| formula | symmetry | system | theory | remark | result | expt. |
|---|---|---|---|---|---|---|
| PdNiSb | #216 | Ge replacing Sb, 1 in 8 | PBEsol | - | DOS within ~0.4 eV of EF 0.671 states/eV per atom | - |
| HfTaNi6 | P-6m2 | Pd substituting for Ni (site 1 of 2), 1 in 18 | r²SCAN | - | DOS within ~0.4 eV of EF 0.432 states/eV per atom | - |
| Hf₂Cu₂Ga | #127 | - | BEEF-vdW | - | DOS within ~0.4 eV of EF 0.649 states/eV per atom | - |
| Ba₂Cd₂Sb₃ | #12 | Zn replacing Cd (site 1 of 2), 1 in 8 | PBEsol | doubtful: it relaxed to a cell whose proportions differ from the given one's by over 8% | DOS within ~0.4 eV of EF 0.084 states/eV per atom | - |
| W2Rh3Co3 | P-6m2 | - | r²SCAN | - | DOS within ~0.4 eV of EF 0.590 states/eV per atom; DOS spin polarization near EF -3.06 %; maximum site-projected spin moment 1.357 μB | - |
| Au₂CuIn₂Sn | #115 | - | PBEsol | - | DOS within ~0.4 eV of EF 0.369 states/eV per atom | - |
| YRh₂Ga₂ | #67 | Sn replacing Ga (4-fold site), 1 in 12 | PBEsol | - | DOS within ~0.4 eV of EF 0.506 states/eV per atom | - |
| Y4FeGa12 | Im-3m | neutral Y vacancy, 34-atom cell | r2SCAN+rVV10 | doubtful | DOS within ~0.4 eV of EF 0.347 states/eV per atom; net spin magnetization integrated over the cell 4.209 μB | - |
| Sn₅Ge₅Si₂ | #6 | - | r2SCAN-L | - | DOS within ~0.4 eV of EF 0.056 states/eV per atom | - |
| CoPd₃Se₆ | #148 | Pt replacing Pd (8-fold site), 1 in 12 | r²SCAN | - | DOS within ~0.4 eV of EF 0.498 states/eV per atom | - |
| Hf₃NbV₈ | #8 | - | PBEsol | doubtful: it relaxed to a cell whose proportions differ from the given one's by over 8% | DOS within ~0.4 eV of EF 1.696 states/eV per atom | - |
| Sr₂Pt₃GaSi₄ | #21 | Al replacing Si (site 1 of 3), 1 in 12 | LAK | - | DOS within ~0.4 eV of EF 0.352 states/eV per atom | - |
| Sc₆RuP₂ | #157 | Zr replacing Sc (11-fold site), 1 in 18 | HSE12s | - | DOS within ~0.4 eV of EF 0.603 states/eV per atom | - |
| FeCo₂ | #160 | neutral vacant Fe site (6-fold site), 24-atom cell | PBEsol | - | DOS within ~0.4 eV of EF 1.032 states/eV per atom; DOS spin polarization near EF -50.26 %; net spin magnetization integrated over the cell 44.1 μB; maximum site-projected spin moment 2.829 μB | - |
| ErPd₂Si₂ | #139 | - | HISS | - | DOS within ~0.4 eV of EF 0.363 states/eV per atom; DOS spin polarization near EF -2.82 %; maximum site-projected spin moment 3.023 μB | ordered moment = 8.2 μB (for Er, 166Er Mössbauer hyperfine field) |
| Hf₃Ge₂ | #127 | Au replacing Ge, 1 in 12 | optB86b-vdW | - | DOS within ~0.4 eV of EF 0.707 states/eV per atom | - |